Crystal	Space group	System	experiment	Method	Remark	Result
GeTiO4	I41md	-	-	GGA-PBE	-	lattice parameter along the a axis 6.437 Å; c-axis length 5.938 Å; density ρ 4.981 g/cc; nearest-neighbor distance averaged over all atoms 1.918 Å
Li2BiNbO6	P4/m	-	-	r²SCAN	-	lattice parameter along the a axis 5.479 Å; c-axis length 4.006 Å; density ρ 5.685 g/cc; nearest-neighbor distance averaged over all atoms 2.070 Å; min. Li–1NN distance 2.412 Å; maximum first-shell Li–neighbour separation r_max 2.412 Å
Cu5AuSn2	Amm2	-	-	GGA-PBEsol	-	lattice parameter along the a axis 4.282 Å; unit-cell parameter b 5.682 Å; c-axis length 9.704 Å; density ρ 10.58 g/cc; nearest-neighbor distance averaged over all atoms 2.633 Å
Fe5ZnO8	F-43m	under uniaxial strain of -0.5% in the [111] direction	-	GGA-PBEsol	not the ground state	lattice parameter along the a axis 8.070 Å; density ρ 5.974 g/cc; nearest-neighbor distance averaged over all atoms 1.913 Å; min. O–1NN distance 1.900 Å; maximum first-shell O–neighbour separation r_max 1.938 Å; average Poisson strain 0.206 %
ordered Mg0.4Cd0.6Te	R3m	under uniaxial strain of -1% in the [0001] direction	-	r²SCAN	-	lattice parameter along the a axis 4.627 Å; c-axis length 55.78 Å; density ρ 4.931 g/cc; nearest-neighbor distance averaged over all atoms 2.807 Å; min. Cd–1NN distance 2.828 Å; maximum first-shell Cd–neighbour separation r_max 2.837 Å
Ti3MoN2	Imm2	under uniaxial strain of -0.75% in the [010] direction	-	r²SCAN	-	lattice parameter along the a axis 4.183 Å; unit-cell parameter b 4.148 Å; c-axis length 8.591 Å; density ρ 5.961 g/cc; nearest-neighbor distance averaged over all atoms 2.027 Å; min. N–1NN distance 1.984 Å
ordered In0.5Al0.5MnSn	P4mm	ferromagnetic order	-	GGA-PBE	-	lattice parameter along the a axis 4.304 Å; c-axis length 6.363 Å; density ρ 6.892 g/cc; nearest-neighbor distance averaged over all atoms 2.746 Å
BaTlVO4	Pnma	-	a = 7.889, b = 5.889, c = 10.397 Å (diffraction, on the paper's own axes)	PBE+U	-	lattice parameter along the a axis 7.984 Å; unit-cell parameter b 6.032 Å; c-axis length 10.58 Å
EuSmPt2Ge2	Pmmn	-	-	PBE+U	-	lattice parameter along the a axis 4.439 Å; unit-cell parameter b 15.05 Å; c-axis length 7.668 Å
HfZr2NbN4	Cmmm	biaxial ε∥ = +0.75%, (001) plane	-	GGA-PBEsol	-	lattice parameter along the a axis 6.414 Å; unit-cell parameter b 9.060 Å; c-axis length 3.158 Å; density ρ 9.227 g/cc; nearest-neighbor distance averaged over all atoms 2.239 Å; min. Nb–1NN distance 2.276 Å
ordered W0.5Mo0.5STe	P3m1	-	-	PBE+D3(BJ)	-	lattice parameter along the a axis 3.319 Å; c-axis length 12.80 Å; density ρ 8.146 g/cc; nearest-neighbor distance averaged over all atoms 2.519 Å; min. Te–1NN distance 2.713 Å; maximum first-shell Te–neighbour separation r_max 2.719 Å
K2Ag3FeO4	Ibam	-	-	PBE+U	-	lattice parameter along the a axis 5.632 Å; unit-cell parameter b 11.19 Å; c-axis length 11.98 Å